DFT results

PBE+D3(BJ) run on SiO2 (I41/amd, no. 141) finished: calculated smallest direct gap = 6.440 eV; vs lab value: SiO2 (P42/mnm): optical gap 8.75 eV (single crystal, 290 K, optical absorption threshold)
r2SCAN meta-GGA run on MnZn5O6 (Cm) (remark: not the ground state) finished: magnetic moment = 0.42 Bohr magnetons per atom
DFT (PBEsol) run on MnCl2, sheet (remark: not the ground state) finished: ⟨dNN⟩ = 2.509 Å, thickness t measured between outermost atomic centres = 2.759 Å, lattice constant a = 3.631 Å, average nearest-neighbor distance at the 6-coordinate Mn site = 2.509 Å
PBE+D3(BJ) run on ZrSnSe4 (P-3m1) finished: cell volume per atom = 25.0 Å³/atom
r2SCAN meta-GGA run on wurtzite MgSe (P63mc) finished: heat of formation = -1.48 eV atom⁻¹; vs lab value: MgSe (phase not stated): formation enthalpy -65.2 kcal/mol (298 K)
PET-OMat-S (machine-learned potential) run on wurtzite AlSb finished: cell volume per atom = 30.2 Å³/atom; vs lab value: AlSb (F-43m): volume 28.86 Å³/atom (diffraction)
DFT-LDA run on HfTiCN (P4/mmm, no. 123) finished: density of electronic states g(E) within roughly 0.2 eV on either side of the Fermi level = 0.276 states/eV per atom, average Fermi velocity = 6.963 10⁵ m/s
DFT (PBEsol) run on InN finished: min. optical phonon freq. at Γ (imag. as negative) = 83.67 cm⁻¹